First-principles data

Compound; Space group; Case; measured; Functional; Remark; Result
LiSrSb; #62; -; volume = 27.29 Å³/atom (diffraction); r2SCAN; -; average volume per atom 27.6 Å3/atom
Zr4Ni2N; Fd-3m; -; -; PBEsol; -; "modulus of elasticity in shear 70 GPa; Young modulus 183 GPa"
ZrSnSe3; #62; -; -; the study of doping limits (r2SCAN, against HSE06's band edges); -; n-type doping limit below the CBM -0.12 eV
Cu2HgSnSe2S2; #5; -; -; r2SCAN; -; net magnetization 0.00 μB per atom
MnAlSiO5; Pnnm; -; -; HSE06; -; calculated E_gap 3.95 eV
ZrV5C6 (131); #12; -; -; r2SCAN; -; γ_surf 1.27 J/m²
CaB2O4; Pbcn; (001) surface; -; r2SCAN; -; ionization potential (IP) 6.49 eV
Hf3NiC (011); #63; -; -; r2SCAN; -; H adsorption energy (r2SCAN) -1.173 eV
CrNi14Ga; #123; -; -; r2SCAN; -; "largest atomic magnetic moment 2.63 μB; saturation magnetisation μ_0M_s 0.35 T; absolute spin polarisation at the Fermi level 70 %; magnetic energy difference ΔE = E_other − E_FM (lowest-energy other order) -8 meV per magnetic atom"
NdIO5; C2/c; -; -; r2SCAN; -; average volume per atom 14.7 Å3/atom
LiAg3Cu4Al8Te16; #82; -; -; HSEsol; -; "calculated E_gap with SO coupling 2.02 eV; volumetric mass density 5.24 g/cc; decomposition energy (negative if stable) 6 meV/atom"
Zr2HgN (10-10); #194; -; -; r2SCAN; -; vacuum work function 3.88 eV
CaB2C2 (100); #140; -; -; DD-RSH-CAM, as a correction to r2SCAN; about 2.6 eV more on a face of like energy; "IP (DD-RSH-CAM) 3.48 eV; electron affinity (EA) from the DD-RSH-CAM hybrid functional 2.52 eV"
In2TeS2; #9; -; -; r2SCAN+rVV10; -; "modulus of elasticity in shear 14 GPa; Young modulus 36 GPa"
BiIn(BO3)2 (22-1); #5; -; -; r2SCAN; -; γ_surf 0.72 J/m²
ordered Hf0.8Zr0.2N; #87; -; -; PBEsol; -; average volume per atom 11.5 Å3/atom
BeZn8In7P8S8; #160; -; -; B3LYP; -; "volumetric mass density 4.12 g/cc; decomposition energy (negative if stable) 99 meV/atom"
ScIn3S6; Pm; -; -; r2SCAN+rVV10; -; "modulus of elasticity in shear 18 GPa; Young modulus 47 GPa"
CoSnAs; #14; -; -; r2SCAN+rVV10; -; "modulus of elasticity in shear 49 GPa; Young modulus 128 GPa"
V7Zn; R-3m; -; -; r2SCAN; the magnetic order is undecided; "largest atomic magnetic moment 0.55 μB; saturation magnetisation μ_0M_s 0.05 T; absolute spin polarisation at the Fermi level 1 %"
Rb2TeSe4; C2/m; -; -; r2SCAN+rVV10; -; formation enthalpy -0.75 eV/atom
ordered MnSb0.25As0.75; #187; -; -; r2SCAN; -; "volumetric mass density 6.36 g/cc; decomposition energy (negative if stable) 27 meV/atom; cohesive energy E_c 3.37 eV/atom; DOS(E_F) 0.42 per eV per atom"
ZnMnSnO4; P4122; neutral O vacancy, O-rich; -; r2SCAN+U; -; defect formation energy 4.32 eV
PbSnSe2; #166; -; -; r2SCAN+rVV10; -; "modulus of elasticity in shear 32 GPa; Young modulus 80 GPa"